## A15 V₃Ga (Pm-3n)
HISS results
volume: 13.1 Å³ per atom

## calcium chromium molybdenum oxide (Ca₂CrMoO₈) (I-4m2)
vdW-DF2 results
volume: 15.2 Å³ per atom

## ordered Sn₀.₅Ge₁.₅C (P3m1), (0001) in-plane biaxial strain of +0.8%
PBEsol results
volume: 17.0 Å³ per atom

## Au5InSb (P4/mmm)
HSE06 results
volume: 20.3 Å³ per atom

## aluminum antimonide (AlSb) (P6₃/mmc)
LAK results
volume: 24.1 Å³ per atom
experiment: AlSb (F-43m): volume 28.86 Å³/atom (diffraction)

## ordered CdS₀.₂Se₀.₆Te₀.₂ (R3m), uniaxially strained by -1.2% along [11-20]
r2SCAN results
volume: 29.2 Å³ per atom

## PtRu₃ intermetallic (Pm-3m)
PET-OMAD-S (machine-learned potential) results
volume: 13.7 Å³ per atom

## BaMgPH (P3m1)
PBEsol results
volume: 20.3 Å³ per atom

## ordered Hg₀.₂₅Zn₀.₇₅Te₀.₅S₀.₅ (Cm)
HSE06 results
volume: 25.7 Å³ per atom

## ZnS2C2O6F6 (R-3)
r2SCAN+D3(BJ) results
volume: 12.6 Å³ per atom

## CsCl-type PdLi
HSE06 results
volume: 13.1 Å³ per atom
experiment: volume 13.31 Å³/atom (diffraction)

## copper selenide (CuSe₂) (P6₃/mmc)
r2SCAN+SOC results
volume: 20.7 Å³ per atom
experiment: CuSe2 (Pnnm): volume 19.43 Å³/atom (diffraction)

## RuIr₃ intermetallic (Pmmm)
PET-OMAD-S (machine-learned potential) results
volume: 13.9 Å³ per atom

## beryllium zinc selenide (Be₃ZnSe₄) (P-43m), at 5 GPa
vdW-DF3-opt1 results
volume: 17.3 Å³ per atom

## Zr₄CdAg intermetallic (P4/mmm)
r2SCAN results
volume: 21.9 Å³ per atom

## ordered Zr₀.₅Ti₀.₅Si (Amm2)
SevenNet-l3i5 (machine-learned potential) results
volume: 16.5 Å³ per atom

## ordered Mg₀.₂Cd₀.₈Te (I-4m2), (001) in-plane biaxial strain of -2%
PBEsol results
volume: 33.5 Å³ per atom

## GaAg₃ intermetallic (Pm-3m)
PET-MAD-S 1.6 (machine-learned potential) results
volume: 17.0 Å³ per atom

## Mg2SeTe (P3m1), at 6 GPa
HSE06 results
volume: 26.6 Å³ per atom

## cubic perovskite BaMoO3 (Pm-3m), -3% uniaxial strain along [111]
LAK results
volume: 13.5 Å³ per atom

## IrPdCuGa intermetallic (F-43m), (001) in-plane biaxial strain of -2%
HSEsol+SOC results
volume: 13.0 Å³ per atom

## L12 FePd3 (Pm-3m), at 2.5 GPa
HSE06 results
volume: 14.3 Å³ per atom

## Cu3Au2Sn (C2/m)
r2SCAN+SOC results
volume: 15.5 Å³ per atom

## TaWPd₆ intermetallic (Cmmm)
vdW-DF3-opt1 results
volume: 14.9 Å³ per atom

## scandium platinum phosphide (ScPtP) (P-6m2)
mBEEF results
volume: 16.8 Å³ per atom

## Pb₃Sn₃S₂Se₄ (P-3m1), uniaxially strained by +1.5% along [1-100]
rev-vdW-DF2 results
volume: 28.5 Å³ per atom

## MgY₂Cu intermetallic (Cmmm)
MACE-MPA-0 (machine-learned potential) results
volume: 24.4 Å³ per atom

## Ta3MoRu4Au4 (Imm2)
PBEsol results
volume: 15.9 Å³ per atom

## beryllium magnesium selenide (BeMgSe₂) (I-42d)
LDA results
volume: 20.4 Å³ per atom

## cubic BaFeO3 (Pm-3m), +1.2% biaxial strain in the (111) plane
LDA results
volume: 11.6 Å³ per atom
experiment: unstrained BaFeO3 (R3m): volume 13.08 Å³/atom (293 K, diffraction)

## Ta₄ZrNbC₂N₄ (Cm)
PBEsol results
volume: 11.8 Å³ per atom

## FeTaF6 (Fm-3m), -2% uniaxial strain along [001]
r2SCAN+rVV10 results
volume: 16.0 Å³ per atom